Within hybrid DFT (HSE06), a Ga-on-Zn substitution (next to 2 S, 1 Se and 1 Te) in S2SeTe3Zn6 (space group P31m) (on 1 of 18 sublattice sites) is found to have a maximum local spin moment of 0.182 μB.
Within DFT-PBEsol, a Si-on-N substitution (next to 4 In and 2 Sc) in InN3Sc2 (space group I4/mmm) (on 1 of 15 sublattice sites) is found to have a maximum local spin moment of 0.201 μB.
Experiment gives F3KMn (Pm-3m) an ordered moment of 5 μB (perovskite, for Mn). cubic perovskite F3KMn was studied in PBE+U (remark: not the ground state), where its maximum local spin moment equals 4.472 μB.
Within DFT-PBE, a Zr-on-La substitution in scheelite LaNbO4 (on 1 of 4 sublattice sites) (remark: doubtful) is found to have a maximum local spin moment of 0.263 μB.
A C-on-N substitution in Al3NO3 (space group R-3m) (on 1 of 4 sublattice sites) was studied in revTPSS, where its maximum local spin moment equals 0.366 μB.
B6Eu (space group Pm-3m) was studied in DFT-PBEsol, where its maximum local spin moment equals 6.646 μB.
Within PBE+U, CdCl4Mn (space group P2/m) is found to have a maximum local spin moment of 4.643 μB.
As measured, CuO4Rh2 (I41/amd) has an ordered moment of 0.56 μB (for Cu, reduced by quantum fluctuations, at 4 K, by neutron diffraction, on a powder). CuO4Rh2 (space group Fd-3m) was studied in r2SCAN+rVV10, where its maximum local spin moment equals 0.366 μB.
The (0001) surface plane of ilmenite-type MnNiO3 (18.2-Å-thick slab) was studied in DFT-PBEsol (remark: not the ground state; doubtful), where its maximum local spin moment equals 2.848 μB.
Within DFT-PBEsol, a neutral Ti vacancy in BaO3Ti (space group Pmm2) ((100)-oriented, in-plane biaxial strain of +1.5%, supercell size 30 atoms) is found to have a maximum local spin moment of 0.364 μB.
Within vdW-DF-cx, Cl2NiO2Sn (space group Pmm2) is found to have a maximum local spin moment of 1.523 μB.
Within r2SCAN+rVV10, a 2D sheet of FeH2O2 (space group P-3m1) (2L) is found to have a maximum local spin moment of 3.673 μB.
Within DFT-PBEsol, a neutral Ba vacancy in cubic BaF2 (space group Fm-3m) (24-atom cell) is found to have a maximum local spin moment of 0.146 μB.
Within DFT-PBEsol, MnSe (space group R-3m) is found to have a maximum local spin moment of 3.975 μB.
Cl5IK2Re (space group I4mm) was studied in RPBE, where its maximum local spin moment equals 2.235 μB.
Within r2SCAN+rVV10, a Bi-on-Se substitution (6-fold site) in BaH2Se2Ti (space group Pmm2) (on 1 of 8 sublattice sites) is found to have a maximum local spin moment of 0.276 μB.
A neutral S-on-Mo antisite defect (site 4 of 4) in ordered MoS1.25Se0.75 (space group P3m1) (cell size N_atoms = 36) was studied in DFT (LDA), where its maximum local spin moment equals 0.018 μB.
Within DFT-PBEsol, the (110) surface plane of EuZn3 (space group Fm-3m) (7.0-Å-thick slab) is found to have a maximum local spin moment of 6.605 μB.
Ga substituting for Al in V3Al (space group Pm-3n) (25% Ga) was studied in DFT-PBE, where its maximum local spin moment equals 0.154 μB.
The (001) surface plane of LiNa2Ni3O6 (space group P-1) (12.4-Å-thick slab) was studied in DFT-PBEsol, where its maximum local spin moment equals 0.727 μB.
MnSe2Zn (space group R3m) was studied in PW91+U (remark: not the ground state), where its maximum local spin moment equals 4.534 μB.
Mg substituting for Li in CsLiMoO4 (space group F-43m) (1 in 4) was studied in revPBE, where its maximum local spin moment equals 0.168 μB.
Within DFT (r2SCAN), Ba3CaRu2O9 (space group P63/mmc) is found to have a maximum local spin moment of 1.317 μB.
Within hybrid DFT (HSE06), a 2D sheet of CdCl2-type Cl2Co (4L) is found to have a maximum local spin moment of 2.689 μB.
Within DFT-PBE, the (110) surface plane of NiSiV (space group F-43m) (9.6-Å-thick slab) is found to have a maximum local spin moment of 0.000 μB.
In the lab, Ni (Fm-3m) shows an ordered moment of 0.62 μB (for Ni, neutron scattering). Within WC, Ni (space group Im-3m) is found to have a maximum local spin moment of 0.565 μB.
A F-on-O substitution (site 1 of 2) in NaO (space group P31m) (on 1 of 18 sublattice sites) was studied in DFT (r2SCAN) (remark: doubtful), where its maximum local spin moment equals 0.731 μB.
Fe2NiRu (space group P4/mmm) was studied in DFT-PBE, where its maximum local spin moment equals 2.253 μB.
Within DFT (r2SCAN), a neutral H vacancy (site 2 of 2) in LiH2N (space group C2) (32-atom cell) (remark: doubtful: two programs disagree under PBEsol) is found to have a maximum local spin moment of 0.596 μB.
Within vdW-DF-cx, Sb substituting for W in a sheet of WSeTe (1 in 12) is found to have a maximum local spin moment of 0.106 μB.
A Co-on-In substitution in ordered In0.5Ga0.5Se (space group R3m) (on 1 of 7 sublattice sites) was studied in DFT (LDA), where its maximum local spin moment equals 1.749 μB.
MoSnTe8Zr2 (space group P2/m) was studied in HSE03 (remark: not the ground state), where its maximum local spin moment equals 1.552 μB.